[PBE] Ba2HfO4 [I4/mmm, #139]: static dielectric constant = 31
[GFN1-xTB (tight binding)] 3R-molybdenum(IV) sulfide [R3m, #160], [0001]–[11-20] shear strain: +2.25% (remark: doubtful: it relaxed to a cell whose proportions differ from the given one's by over 8%): electron effective mass = 0.79 m0; vs lab value: MoS2 (P63/mmc): electron mass 0.85 m_e (approximate, electron-doped surface layer, density of order 1e13 cm-2, ARPES)
[SevenNet-l3i5 (machine-learned potential)] HfTiO4 [P21/m]: atomic volume = 11 Å³ per atom
[PBEsol] ZrGeO4 [I41/a]: atomic volume = 10 Å³ per atom; vs lab value: volume 10.41 Å³/atom (diffraction)
[PBE] Mn2CoNi [Pmmm, #47], (010)-plane biaxial strain: +2.4%, cell clamped out of plane (remark: doubtful: the average over energy may be far from the value at the Fermi level itself, and can even change the other way): electronic DOS in a window of about ±0.4 eV centered on the Fermi energy = 1.292 states/eV per atom, spin polarization near the Fermi level = -16.74 %
[HSE06@PBE] SiWO5 [I4mm], at 6 GPa: calculated minimum direct band gap = 3.572 eV
[MACE-MPA-0+D3(BJ) (machine-learned potential)] ZrTiS2Se2 [P3m1], -4.5% biaxial strain in the (0001) plane, other dimensions held (remark: without LO-TO splitting): highest-frequency Γ mode without LO–TO splitting = 354 cm-1
[LDA] Ta2Nb3C2N3 [Amm2, #38], -1% equibiaxial strain in (001): atomic volume = 11 Å³ per atom